Calculated properties

tetragonal Ti2Co4AgIr (P4/mmm, no. 123) was studied in MACE-MPA-0 (machine-learned potential) (remark: without LO-TO splitting), where its top optical phonon equals 262 cm⁻¹.
C2H8CdI2N4Se2 (P21/c) was studied in rVV10 (remark: without LO-TO splitting), where its top optical phonon equals 3461 cm⁻¹.
Within PBEsol, tetragonal Co2AuSn (P4/mmm, no. 123) (under biaxial strain of -1% in the (100) plane) (remark: without LO-TO splitting) is found to have a top optical phonon of 245 cm⁻¹.
Within PBEsol, orthorhombic Mn3FeHg2Al2 (Fmmm, no. 69) (remark: without LO-TO splitting) is found to have a top optical phonon of 313 cm⁻¹.
rhombohedral In2Sb2Al3As7 (R3m, no. 160) was studied in PET-OMat-S (machine-learned potential) (remark: without LO-TO splitting), where its top optical phonon equals 325 cm⁻¹.
Within PET-OMat-S (machine-learned potential), orthorhombic RuCo (Pmma, no. 51) (remark: without LO-TO splitting) is found to have a top optical phonon of 254 cm⁻¹.
Within SevenNet-l3i5 (machine-learned potential), rhombohedral LaInAl2O6 (R32, no. 155) (remark: without LO-TO splitting) is found to have a top optical phonon of 726 cm⁻¹.
Within PBEsol, tetragonal SrLaGaO4 (strontium lanthanum gallate) (I4mm, no. 107) (remark: without LO-TO splitting) is found to have a top optical phonon of 650 cm⁻¹. Experimentally, SrLaGaO4 (alloy, I4/mmm) has a highest zone-centre phonon of 663.2 cm⁻¹ (300 K, infrared reflectance fit).
Within r2SCAN+D3(BJ), monoclinic C12H12S4 (P21/c, no. 14) (remark: without LO-TO splitting) is found to have a top optical phonon of 3116 cm⁻¹.
hexagonal YCoGe (P63/mmc, no. 194) was studied in PBEsol (remark: without LO-TO splitting), where its top optical phonon equals 251 cm⁻¹.
Within SevenNet-l3i5 (machine-learned potential), orthorhombic KHg2PSe4 (I222, no. 23) (remark: doubtful: it relaxed to a cell whose proportions differ from the given one's by over 8%; without LO-TO splitting) is found to have a top optical phonon of 401 cm⁻¹.
monoclinic C5FeTe5 (C2/c, no. 15) was studied in rVV10 (remark: without LO-TO splitting), where its top optical phonon equals 1027 cm⁻¹.
Within SG4, orthorhombic TiSi (titanium monosilicide) (Cmmm, no. 65) (uniaxial strain ε = +1.5% along [001]) (remark: without LO-TO splitting) is found to have a top optical phonon of 357 cm⁻¹.
Within PET-MAD-S 1.6 (machine-learned potential), LiAg3Cd2Ge2S4Se4 (C2) (remark: without LO-TO splitting) is found to have a top optical phonon of 369 cm⁻¹.
FeAg8 (I4/mmm) was studied in EAM (force field) (remark: without LO-TO splitting), where its top optical phonon equals 186 cm⁻¹.
Within PET-OMat-S (machine-learned potential), Pd3CoPtNi7 (Pmm2) (remark: without LO-TO splitting) is found to have a top optical phonon of 252 cm⁻¹.